Simulation summary

- Li2AgBi [Cmcm]: PBEsol+D3 bulk modulus 39 GPa
- w-BN [P6_3mc]: DFT-PBE bulk modulus 373 GPa; vs measured: bulk modulus 375 GPa (wurtzite)
- rutile SnO2: DFT-PBEsol bulk modulus 191 GPa; vs measured: bulk modulus 203 GPa (polycrystal, 293 K, adiabatic)
- In2PAs [Ama2]: MACE-MPA-0+D3(BJ) (machine-learned potential) bulk modulus 66 GPa
- CsCl-type NiGa: DFT-r2SCAN (remark: doubtful) bulk modulus 176 GPa
- alpha-Ga2O3 [R-3c]: GFN1-xTB (tight binding) bulk modulus 138 GPa; vs measured: bulk modulus 220 GPa (powder, synchrotron X-ray diffraction in a diamond-anvil cell)
- S [Pm-3m]: DFT (LDA) bulk modulus 102 GPa; vs measured: S (Fddd): bulk modulus 7.61 GPa (298 K)
- TaMoPt4Si6 [Pm]: MACE-MPA-0 (machine-learned potential) bulk modulus 193 GPa
- C [Fd-3m]: DFT-PBE bulk modulus 436 GPa; vs measured: bulk modulus 443 GPa (diamond)
- Zr8CN7 [C2/m]: PET-MAD-S 1.6 (machine-learned potential) bulk modulus 212 GPa
- Rb6BiAs [P4/mmm]: DFT (LDA) bulk modulus 20 GPa
- Na3Cl2I [P-3m1]: DFT (LDA) bulk modulus 27 GPa
- GaAl2P2N [Imm2]: PET-OMat-S (machine-learned potential) bulk modulus 100 GPa
- In2AlSb3 [P3m1]: DFT-PBEsol bulk modulus 46 GPa
- rock-salt InN: GFN1-xTB (tight binding) bulk modulus 124 GPa; vs measured: bulk modulus 170 GPa
- PbTiO3 [Pm-3m], at 20 GPa: CHGNet 0.3.0 (machine-learned potential) bulk modulus 256 GPa; vs measured: PbTiO3 (tetragonal perovskite, P4mm) at ambient pressure: bulk modulus 88 GPa (single crystal, Brillouin light scattering)